Within DFT (r2SCAN), trigonal LiFePdF₆ [P3̄1c, No. 163] is found to have a formation energy of -2.34 eV/atom. Within DFT (r2SCAN), Ca4Rh7As6 [Im-3m] is found to have an atomic volume of 17.1 Å3/atom. Within DFT (r2SCAN), tetragonal EuCuF₄ [I4/mcm, No. 140] is found to have a density of 5.84 g/cc, an atomization energy per atom of 4.71 eV/atom and a density of states at the Fermi energy of 0.95 per eV per atom. Within DFT (r2SCAN), cubic CsMnN₂ [Fd3̄m, No. 227] is found to have an atomic volume of 16.3 Å3/atom. Within r²SCAN+rVV10, rhombohedral Mo₃SbS₃ [R3̄, No. 148] is found to have a density of 6.30 g/cc, an E_compound − E_competing phases of 160 meV atom⁻¹ and an atomization energy per atom of 4.79 eV/atom. cubic PdPbSn [F4̄3m, No. 216] was studied in DFT (r2SCAN), where its modulus of rigidity equals 17 GPa and its Young's modulus of elasticity equals 47 GPa. Within DFT (r2SCAN), hexagonal Li₂NiSi₃ [P6₃/mmc, No. 194] (metal: Li) is found to have an onset voltage of reduction relative to lithium of 0.34 V, a first-step Li uptake capacity of 256 mAh/g, an oxidation potential vs. Li metal of 0.48 V and a Qox (first step, Li extraction) of 171 mAh/g. orthorhombic Mn₂TiO₄ [Fddd, No. 70] was studied in r²SCAN+U, where its atomic volume equals 12.4 Å3/atom. As measured, Mn2TiO4 (Fd-3m) has a volume of 11.67 Å³/atom (diffraction).